Calculated properties

| formula | space group | case | theory | remark | result | measured |
|---|---|---|---|---|---|---|
| tetragonal CoLa2O4 | I4/mmm, no. 139 | [100] axis strained uniaxially by -1% | DFT-PBE | - | electronic DOS in a window of about ±0.2 eV centered on the Fermi energy 0.450 states/eV per atom; spin polarization near the Fermi level -66.25 %; maximum local spin moment 1.754 Bohr magnetons | unstrained CoLa2O4 (Cmce): ordered moment 2.9 μB (for Co) |
| Sn3Ge5 | Pmm2, no. 25 | - | LAK | - | electronic DOS in a window of about ±0.2 eV centered on the Fermi energy 0.028 states/eV per atom | - |
| NiPtCo2 | Pmmm, no. 47 | at the lattice parameters of Co2PtPd | LAK | - | electronic DOS in a window of about ±0.2 eV centered on the Fermi energy 0.732 states/eV per atom; average electron speed at the Fermi level 3.504 10⁵ m/s; spin polarization near the Fermi level -66.69 %; maximum local spin moment 2.177 Bohr magnetons | - |
| Mn2STe | R3m, no. 160 | [0001]–[11-20] shear strain: +0.75% | revTPSS | - | electronic DOS in a window of about ±0.2 eV centered on the Fermi energy 0.362 states/eV per atom; average electron speed at the Fermi level 1.903 10⁵ m/s; spin polarization near the Fermi level -45.56 %; maximum local spin moment 4.369 Bohr magnetons | - |
| AlRuLa2O6 | P4/mmm, no. 123 | external pressure of 12 GPa | DFT-PBEsol | - | electronic DOS in a window of about ±0.2 eV centered on the Fermi energy 0.335 states/eV per atom | - |
| RuRhCo6 | Pmm2 | +5.4% shear strain between [010] and [001] | DFT-PBEsol | - | electronic DOS in a window of about ±0.2 eV centered on the Fermi energy 1.150 states/eV per atom; spin polarization near the Fermi level -10.55 %; maximum local spin moment 1.636 Bohr magnetons; strain energy 11.29 meV atom⁻¹; shear stress component 5.870 GPa | - |
| PbTaS2 | P63/mmc, no. 194 | - | SCAN | doubtful | electronic DOS in a window of about ±0.2 eV centered on the Fermi energy 0.362 states/eV per atom | - |
| Si5C3Ge2 | I-4m2, no. 119 | - | PBE+SOC | - | electronic DOS in a window of about ±0.2 eV centered on the Fermi energy 0.209 states/eV per atom | - |
| ScVSi2 | Pmc21 | +4.5% uniaxial strain along [001], other dimensions held | DFT-PBEsol | - | electronic DOS in a window of about ±0.2 eV centered on the Fermi energy 0.437 states/eV per atom; strain energy 17.14 meV atom⁻¹; σ (uniaxial, tension positive) 7.832 GPa | - |
| NbVN2 | P3m1, no. 156 | - | LAK | - | electronic DOS in a window of about ±0.2 eV centered on the Fermi energy 0.416 states/eV per atom; average electron speed at the Fermi level 2.923 10⁵ m/s | - |
| Ti2Hf2C3N | R3m, no. 160 | - | DFT-PBEsol | - | electronic DOS in a window of about ±0.2 eV centered on the Fermi energy 0.185 states/eV per atom | - |
| AlNiRu2 | Fm-3m, no. 225 | external pressure of 6 GPa | DFT-PBE | - | electronic DOS in a window of about ±0.2 eV centered on the Fermi energy 1.097 states/eV per atom; average electron speed at the Fermi level 2.806 10⁵ m/s | - |
| W3Co | Fm-3m, no. 225 | - | DFT (LDA) | - | electronic DOS in a window of about ±0.2 eV centered on the Fermi energy 1.081 states/eV per atom; average electron speed at the Fermi level 2.504 10⁵ m/s; spin polarization near the Fermi level -23.73 %; maximum local spin moment 0.904 Bohr magnetons | - |
| Sn2Cu3Ag3 | Pm, no. 6 | under biaxial strain of +1.5% in the (001) plane | DFT-r2SCAN | - | electronic DOS in a window of about ±0.2 eV centered on the Fermi energy 0.233 states/eV per atom | - |
| Sc2PBr | P4/mmm, no. 123 | external pressure of 12 GPa | rSCAN | - | electronic DOS in a window of about ±0.2 eV centered on the Fermi energy 1.062 states/eV per atom; average electron speed at the Fermi level 2.923 10⁵ m/s | - |
| PtSi | Fm-3m, no. 225 | - | DFT (LDA) | - | electronic DOS in a window of about ±0.2 eV centered on the Fermi energy 0.413 states/eV per atom; structural energy difference relative to the Pnma form 368.8 meV atom⁻¹ | - |
| Ga2SeTe2 | - | nanosheet, at the lattice parameters of Sb2SeTe2 | MS2 | doubtful | electronic DOS in a window of about ±0.2 eV centered on the Fermi energy 0.595 states/eV per atom | - |
| InAlLa2GeSi | Imm2, no. 44 | - | DFT (LDA) | - | electronic DOS in a window of about ±0.2 eV centered on the Fermi energy 0.239 states/eV per atom | - |
| Ti3VSi2Ge2 | Pm, no. 6 | under biaxial strain of -2.4% in the (010) plane | DFT-PBE | - | electronic DOS in a window of about ±0.2 eV centered on the Fermi energy 0.532 states/eV per atom | - |
| TiRuBi2O6 | Pmm2, no. 25 | - | DFT (LDA) | - | electronic DOS in a window of about ±0.2 eV centered on the Fermi energy 0.353 states/eV per atom | - |
| ZrNbS2Te2 | - | nanosheet, strained +1.2% along both in-plane axes | DFT (LDA) | - | electronic DOS in a window of about ±0.2 eV centered on the Fermi energy 0.615 states/eV per atom | - |
| Pt4Ge3 | C2/m | - | DFT-PBEsol | - | electronic DOS in a window of about ±0.2 eV centered on the Fermi energy 0.390 states/eV per atom | - |
| rock-salt InP | Fm-3m, no. 225 | - | DFT (LDA) | - | electronic DOS in a window of about ±0.2 eV centered on the Fermi energy 0.521 states/eV per atom; average electron speed at the Fermi level 7.792 10⁵ m/s | - |
| D022 Pt3V | - | [110] axis strained uniaxially by -1% | DFT-PBEsol | - | electronic DOS in a window of about ±0.2 eV centered on the Fermi energy 0.911 states/eV per atom; average electron speed at the Fermi level 3.162 10⁵ m/s; spin polarization near the Fermi level 27.15 %; maximum local spin moment 0.528 Bohr magnetons; strain energy 1.717 meV atom⁻¹; σ (uniaxial, tension positive) -3.949 GPa | unstrained Pt3V (phase not stated): ordered moment 1 μB (for V, 1.7 K, atomically ordered) |
| ZrHfCN | R3m, no. 160 | - | DFT-PBE | - | electronic DOS in a window of about ±0.2 eV centered on the Fermi energy 0.244 states/eV per atom; average electron speed at the Fermi level 8.354 10⁵ m/s | - |
| AgMo | P4/mmm, no. 123 | under biaxial strain of -1.2% in the (001) plane | AM05 | - | electronic DOS in a window of about ±0.2 eV centered on the Fermi energy 0.644 states/eV per atom; average electron speed at the Fermi level 5.989 10⁵ m/s; average of the two in-plane principal stresses (tension taken as positive) -5.003 GPa | - |
| HgKCl3 | Pm-3m, no. 221 | external pressure of 0.5 GPa | DFT-PBE | - | electronic DOS in a window of about ±0.2 eV centered on the Fermi energy 0.077 states/eV per atom | - |
| CuTe | - | nanosheet | WC | doubtful | electronic DOS in a window of about ±0.2 eV centered on the Fermi energy 0.305 states/eV per atom | - |
| FeCu | P4/mmm | - | WC | - | electronic DOS in a window of about ±0.2 eV centered on the Fermi energy 0.625 states/eV per atom; spin polarization near the Fermi level -34.48 %; maximum local spin moment 2.511 Bohr magnetons | Fe0.5Cu0.5 (alloy, Fm-3m): ordered moment 2.35 μB (for Fe, low-temperature saturation magnetization) |
| MoB4 | Immm, no. 71 | - | DFT (LDA) | - | electronic DOS in a window of about ±0.2 eV centered on the Fermi energy 0.082 states/eV per atom | - |
| NiCuSe2S2 | P2/m | - | LDA (VWN) | - | electronic DOS in a window of about ±0.2 eV centered on the Fermi energy 0.540 states/eV per atom | - |
| HfSi | P63/mmc, no. 194 | external pressure of 6 GPa | LAK | doubtful: the k-mesh, or the interpolation on it, may be too coarse | electronic DOS in a window of about ±0.2 eV centered on the Fermi energy 0.264 states/eV per atom; average electron speed at the Fermi level 5.727 10⁵ m/s | - |